Simulation summary

Formula & Symmetry & Case & Theory & Remark & Computed minimum direct band gap [eV] & lab value \\
\hline
tetragonal PbTiO3 & - & -1.5% uniaxial strain along [110] & GW (G₀W₀@PBE) & - & 4.435 & - \\
HfCl4 & P2/c & - & GLLB-SC & - & 6.405 & - \\
Y2O3 & R-3c & - & HSE & - & 6.220 & Y2O3 (Ia-3): band gap = 5.6 eV (approximate) \\
NaBaZrBiO6 & No. 216 & - & PBE+U & - & 1.444 & - \\
ordered In0.5Ga0.5N & No. 8 & +1.2% biaxial strain in the (010) plane & SCAN & - & 0.599 & In0.5Ga0.5N (alloy, wurtzite, P63mc): band gap = 1.75 eV (film, 295 K, optical absorption) \\
HfBr2 & - & freestanding sheet & HSE & - & 1.475 & - \\
GaTe & - & sheet & PBE+D3(BJ) & - & 1.922 & - \\
AlInO3 & No. 148 & - & WC & - & 2.797 & - \\
Si5GeP8 & Pm & - & r²SCAN & doubtful: the gap is so narrow that the bands may be crossed or inverted & 0.197 & - \\
ordered Sn0.5Si0.5O2 & No. 216 & - & PBE0 & - & 5.418 & - \\
K3Li3PAs & No. 160 & +1.6% biaxial strain in the (0001) plane, other dimensions held & HSE06@PBE & - & 1.835 & - \\
LuF3 & No. 164 & -3.6% uniaxial strain along [0001] & PBE+D3 & - & 6.856 & - \\
HfZrTi2O8 & No. 12 & - & GGA-PBE & - & 2.110 & - \\
MgZn4CdO6 & No. 156 & - & HSE06@PBE & - & 1.889 & - \\
GaP & No. 166 & - & LDA & - & 0.969 & GaP (zincblende, F-43m): smallest direct gap = 2.8 eV (0 K) \\
Sn2ZrTiO6 & P4/mmm & at 8 GPa & GGA-PBEsol & - & 1.044 & - \\
InGaAl2O6 & No. 146 & +2% biaxial strain in the (0001) plane & GGA-PBEsol & - & 2.723 & - \\
alpha-PbF2 & Pnma & - & PBE0@PBE & - & 6.620 & PbF2 (CaF2 type, Fm-3m): band gap = 5.0 eV (approximate) \\
NaLiTa2O6 & No. 155 & +4.5% uniaxial strain along [1-100], other dimensions held & HSE06@PBE & - & 4.567 & - \\
ordered Cd0.2Zn0.8S & No. 160 & - & r²SCAN & - & 2.158 & Cd0.2Zn0.8S (alloy, F-43m): band gap = 3.25 eV (film, 190 nm, optical absorption) \\
ordered Mg0.2Zn0.8O & No. 160 & - & r²SCAN & - & 1.379 & Mg0.2Zn0.8O (alloy, Fm-3m): smallest direct gap = 4.73 eV (film, abstract says band gap) \\
SnO2 & P3221 & - & HSE & - & 3.359 & SnO2 (P42/mnm): band gap = 3.6 eV (bulk) \\
NbSeI2 & - & freestanding sheet & LDA & - & 0.567 & - \\
KCdCO3F & P-6m2 & - & HSE06@PBE & - & 3.757 & optical gap = 5.46 eV (powder, UV-vis diffuse reflectance) \\
zinc-blende ZnSe & F-43m & - & GGA-PBE & - & 1.155 & band gap = 2.82 eV \\
Al4P2AsSb & No. 25 & at 8 GPa & GGA-PBEsol & - & 0.433 & - \\
Y2CdZrO6 & No. 14 & -3% uniaxial strain along [100] & HSE06@PBE & - & 3.667 & - \\
BiTeCl & No. 186 & +0.8% biaxial strain in the (0001) plane & LDA & - & 1.020 & unstrained BiTeCl (polar hexagonal layered, P63mc): band gap = 0.7 eV (optical spectroscopy) \\
melilite-type Sr2MgGe2O7 & - & - & LAK & - & 4.488 & - \\
Hf2TiGeO8 & No. 3 & - & GLLB-SC & - & 5.426 & - \\
ordered Ge0.125Si0.875C & No. 156 & - & HSE06@PBE & - & 4.315 & - \\
ordered Cd0.75Zn0.25S & No. 156 & - & HSE06@PBE & - & 2.094 & - \\